First-principles data

At the PBE level, orthorhombic Li₂CdSiO₄ in No. 20 (+1% uniaxial strain along [001]) shows a volume of 12.1 Å³/atom. Measurements on unstrained Li2CdSiO4 (Pnma) find a volume of 11.11 Å³/atom (diffraction).
At the rSCAN level, InGaAlSb3 in P3m1 shows a volume of 31.2 Å³/atom.
At the LDA level, trigonal InScN₂ in No. 156 (P3m1 order with 38% unlike pairs) shows a volume of 14.3 Å³/atom.
According to LDA (VWN), rhombohedral ZrSeTe in No. 160 has a calculated band gap of 0.00 eV.
At the PBE level, tetragonal Ir₂ZnB₂ in No. 139 (-1.2% biaxial strain in the (001) plane) shows an energy relative to the unstrained cell of 3.279 meV/atom and a mean in-plane stress, positive in tension of -3.904 GPa.
At the MACE-MPA-0 (machine-learned potential) level, tetragonal Ba₂PbMoO₆ in No. 123 shows a volume of 16.0 Å³/atom.
At the PET-OMat-S (machine-learned potential) level, β-nickel monoaluminide (-1.6% biaxial strain in the (111) plane) shows a lowest optical phonon at the zone centre (negative if imaginary) of 285.4 cm⁻¹.
According to PET-OMat-S (machine-learned potential), ZrSiO4 in R-3m has a volume of 22.8 Å³/atom. In experiments on ZrSiO4 (I41/amd), the volume is 10.91 Å³/atom (diffraction).
According to PBE, cubic ZnFeCo₄S₈ in No. 216 has a density of 4.665 g/cm³, a mean distance to the nearest neighbour of 2.264 Å, a lattice constant a of 9.559 Å and a mean distance from the Fe site to its 4 nearest neighbours of 2.268 Å.
According to PBE, orthorhombic LiCuI₂ in No. 31 has an electron effective mass of 0.25 m_e.
According to PBE, trigonal MgCd in No. 156 (+3% biaxial strain in the (0001) plane) has a strain normal to the (0001) plane of -2.628 %.
At the PBE level, rhombohedral Li₂ReMoO₆ in No. 148 shows a lattice constant a of 5.169 Å, a lattice constant c of 13.58 Å, a density of 6.216 g/cm³ and a mean distance to the nearest neighbour of 1.966 Å.